DFT results

compound; space group; case; theory; volume [Å³/atom]; lab value
MnRb₂ICl₃; No. 107; -; r2SCAN+U+rVV10; 31.6; -
NaScSe2; R-3m; -; r2SCAN+rVV10; 22.6; -
MgMn2P2; P-3m1; -; DFT (r2SCAN); 17.5; -
LuCs₃Cl₆; No. 14; -; DFT (r2SCAN); 37.8; -
FeTiGe; No. 189; ISPIN = 1; DFT (r2SCAN); 13.5; -
NiCs₂O₃; No. 63; -; r2SCAN+rVV10; 18.4; -
vacancy-ordered double perovskite Cs₂TeCl₆; No. 225; -; r2SCAN+rVV10; 31.0; volume = 31.65 Å³/atom (diffraction)
Cu₂Ni₆O₉H₂; No. 12; -; r2SCAN+rVV10; 8.7; -
SnIn₂CdSe₄; No. 121; -; r2SCAN+rVV10; 27.3; -
Mo₃Nb₃Si₂; No. 155; -; DFT (r2SCAN); 15.5; -
CoMgSi; No. 62; -; DFT (r2SCAN); 13.7; -
AgF; R-3m; -; DFT (r2SCAN); 14.3; AgF (Fm-3m): volume = 14.89 Å³/atom (diffraction)